Computed values

Q: What does DFT-PBEsol give for ordered Sc0.5In0.5N (space group P3m1) (superlattice period 2 + 2)?
A: The harmonic mean of the directional hole effective masses is 0.548 m_0.

Q: What does DFT-PBE give for TaVCo6 (space group Cmme) (superlattice period 2 + 2)?
A: The magnetic moment is 0.52 μ_B/atom.

Q: What does DFT-PBEsol give for ordered Mg0.5Zn0.25Cd0.25Te (space group P-4m2) (superlattice period 1 + 1)?
A: The harmonic mean of the directional hole effective masses is 0.277 m_0, the GH is 14.31 GPa, the Young's modulus E in the Hill approximation is 38.42 GPa, the elastic modulus C11 is 64.36 GPa, the elastic modulus C12 is 22.64 GPa and the elastic modulus C13 is 34.63 GPa.

Task: estimate the DFT (r2SCAN) result for Ag4CoCuSn2 (space group Pm) (1 + 1 superlattice).
Answer: calculated VBM–CBM gap 0.00 eV

Q: What does PBEsol+D3 give for a 2D sheet of SnSSe (remark: doubtful)?
A: The VBM depth below vacuum is 6.26 eV.

Task: estimate the rev-vdW-DF2 result for MoVTeSSe2 (space group P3m1) (superlattice period 1 + 1).
Answer: atomic volume 20.7 Å³ per atom

Q: What does DFT (r2SCAN) give for ordered Hf0.5Ti0.5Si (space group Pmc2_1) (superlattice period 1 + 1)?
A: The atomic volume is 15.9 Å³ per atom.

Q: What does PBE+D3(BJ) give for a sheet of AsSbSe2Te (two layers, parallel, Se over Se)?
A: The calculated Eg^dir is 0.518 eV.

Task: estimate the PET-OMAD-S (machine-learned potential) result for V4C2AsP (space group P-3m1) (superlattice period 2 + 2).
Answer: GH 134.9 GPa, Young's modulus E in the Hill approximation 333.7 GPa, Poisson's ratio (Voigt–Reuss–Hill average) 0.237, polycrystalline longitudinal sound velocity 7.938 km s⁻¹, polycrystalline transverse sound velocity 4.660 km s⁻¹ and ΘD (elastic) 688.4 K

Task: estimate the DFT-PBEsol result for FeCoNi (space group I4mm).
Answer: atomic volume 10.7 Å³ per atom

Q: What does DFT-PBE give for Hf2SO (space group P-6m2)?
A: The atomic volume is 14.5 Å³ per atom.

Q: What does hybrid DFT (HSE06) give for a 2D sheet of WSe2 (180°-twisted bilayer with Se in the hollow position)?
A: The EA is 3.45 eV.

Q: What does DFT-PBEsol give for Pb2Sn2TeSSe2 (space group P4/mmm) (1 + 1 superlattice)?
A: The calculated VBM–CBM gap is 0.00 eV.

Task: estimate the optB88-vdW result for In4AlGaAs4Sb2 (space group P3m1) (superlattice period 2 + 2) (remark: doubtful: it includes the strain energy of another functional's geometry).
Answer: formation enthalpy -0.20 eV atom⁻¹

When Na2O (Fm-3m) is measured, the volume is 14.25 Å³/atom (diffraction).
Task: estimate the DFT (LDA) result for Na2O (space group Pn-3m).
Answer: atomic volume 19.7 Å³ per atom

Task: estimate the DFT (LDA) result for a 2D sheet of Cd2AsBr (remark: doubtful).
Answer: electron work function 4.82 eV